Simulation summary

* Ruddlesden-Popper Ba₂SnO₄ [I4/mmm], ε_biax = -0.8% in the (001) plane: rev-vdW-DF2 volume per atom 16 A^3/atom; vs lab value: unstrained Ba2SnO4 (I4/mmm): volume 16.17 Å³/atom (diffraction)
* triclinic silver manganese indium telluride (AgMnInTe₃) [P1], (100)-plane biaxial strain: +3%, cell clamped out of plane: PBEsol+DMFT largest screened d-shell local moment in the paramagnetic phase 4.828 μB, max. instantaneous d moment 4.846 μB
* pyrochlore Ca₂Ta₂O₇, -3% [111] uniaxial strain: MS0 theoretical min. direct gap 2.489 eV
* orthorhombic BePbPAs [I2₁2₁2₁]: PET-OMAD-S (machine-learned potential) (remark: without LO-TO splitting) highest phonon wavenumber at q = 0 (without LO–TO splitting) 567 cm⁻¹
* GaAlPBi [P-4m2]: r2SCAN meta-GGA D_calc 5.456 g/cm3, mean distance to the closest neighbouring atom 2.499 angstrom, unit-cell parameter a 4.154 angstrom, unit cell dimension c 11.87 angstrom, average of the 4 shortest interatomic distances from the Bi site 2.674 angstrom
* orthorhombic NaInSeTe [I2₁2₁2₁]: r2SCAN meta-GGA direction-averaged hole mass m_h (harmonic mean) 0.502 m_e, G_Hill 7.11 GPa, Young's modulus E in the Hill approximation 19.31 GPa, VRH Poisson's ratio 0.358, polycrystalline P-wave velocity 2.760 km s⁻¹
* orthorhombic Hf-Ga compound HfGa₅ [Cmmm]: HSE06 hybrid DFT lowest zone-center optical phonon frequency (negative if imaginary) 46.01 cm⁻¹
* cubic Ge₃N₄ [I4̄3d]: HSE06+BSE index of refraction at 589 nm (excitons included) 2.317; vs lab value: Ge3N4 (Fd-3m): refractive index 2.4 (Brillouin scattering combined with laser ultrasonics)
* cubic Zr-Au-In compound ZrAuIn [F4̄3m]: DFT (PBEsol) volume per atom 22 A^3/atom
* tetragonal MgCuZnCdSe₄ [I4̄]: HISS theoretical band gap E_g 0.0 eV
* tetragonal Al₃PSb₂ [I4̄m2], pressure: 1.5 GPa: HSE12s theoretical min. direct gap 1.443 eV
* orthorhombic ordered Cd₀.₈Zn₀.₂Te [Imm2]: DFT (PBEsol) volume per atom 33 A^3/atom
* CuAlS2 [R-3m]: AFQMC E_coh 4.237 eV atom⁻¹
* trigonal Al₆PAs₄Sb [P3m1]: mTASK m_e* 0.37 m_e
* TiSi2-type RuAl₂, ε_biax = -3% in the (001) plane: HSE06 hybrid DFT volume per atom 13 A^3/atom
* rhombohedral Sr-Rh-Al compound Sr₂Rh₃Al [R3̄m], same cell size and shape as Ca₂Rh₃Al: DFT (PBEsol) phonon contribution to the basal-plane electrical resistivity at room temperature 20.15 μΩ·cm, phonon-limited resistivity along the c axis at room temperature 17.70 μΩ·cm, λ 0.278, electron mean free path at room temperature 9.416 nm
* orthorhombic Zr-Rh-Ni-Cu compound ZrRhNiCu [Pmmm], +3% [001] uniaxial strain: WC density of electronic states g(E) within roughly 0.2 eV on either side of the Fermi level 0.226 states/eV per atom, average Fermi velocity 3.644 10⁵ m/s
* tetragonal Ca-Mg-Pt compound CaMg₂Pt₂ [I4/mmm]: r2SCAN meta-GGA unit-cell parameter a 4.159 angstrom, unit cell dimension c 11.83 angstrom, D_calc 7.771 g/cm3, mean distance to the closest neighbouring atom 2.745 angstrom, mean bond length at the Pt site for 5-fold coordination 2.648 angstrom
* 1T-SiTe2 [P-3m1]: AM05 density of electronic states g(E) within roughly 0.2 eV on either side of the Fermi level 0.469 states/eV per atom, average Fermi velocity 5.266 10⁵ m/s
* tetragonal Ga₂AlP₂Sb [I4̄m2]: DFT (PBEsol) polycrystalline shear wave velocity 3.103 km s⁻¹, Debye characteristic temperature from elastic data 362.3 K
* rhombohedral beryllium zinc selenide (Be₃Zn₂Se₅) [R3m]: r²SCAN+rVV10 heat of formation -0.9 eV atom⁻¹
* In3Ga2P3Sb2 [R3m], +2% uniaxial strain along [1-100]: PBEsol0+SOC strain energy per atom 3.553 meV/atom, σ (uniaxial, tension positive) 1.933 GPa
* trigonal ordered Mg₀.₅Zn₀.₅Te [P3m1]: r2SCAN meta-GGA heat of formation -0.8 eV atom⁻¹
* monoclinic Sr₂Sb₂O₅ [C2/m]: HISS (remark: without LO-TO splitting) highest phonon wavenumber at q = 0 (without LO–TO splitting) 755 cm⁻¹
* orthorhombic Mg-Zr compound MgZr₃ [Pmm2]: HSE06 hybrid DFT (remark: doubtful: the average over energy may be far from the value at the Fermi level itself, and can even change the other way) density of electronic states g(E) within roughly 0.2 eV on either side of the Fermi level 0.749 states/eV per atom
* tetragonal Ta-W-Mo compound TaWMo₃ [I4mm]: DFT (PBEsol) bulk modulus B 276 GPa
* TiMoS2Te2 [P-6m2]: HSE06 hybrid DFT theoretical band gap E_g 0.0 eV
* tetragonal palladium copper silicide (PdCuSi₂) [P4/mmm]: HSE06 hybrid DFT density of electronic states g(E) within roughly 0.2 eV on either side of the Fermi level 0.317 states/eV per atom
* tetragonal sodium cadmium tin sulfide (Na₂CdSnS₄) [I4̄]: MACE-MPA-0 (machine-learned potential) volume per atom 28 A^3/atom
* α-B [R-3m]: r²SCAN+D4 theoretical band gap E_g 1.6 eV; vs lab value: B (phase not stated): band gap 1.56 eV
* L12 NbAl₃: r2SCAN meta-GGA (remark: without LO-TO splitting) highest phonon wavenumber at q = 0 (without LO–TO splitting) 352 cm⁻¹
* Cu2InGaSe4 [I-4]: DFT (PBEsol) heat of formation -0.4 eV atom⁻¹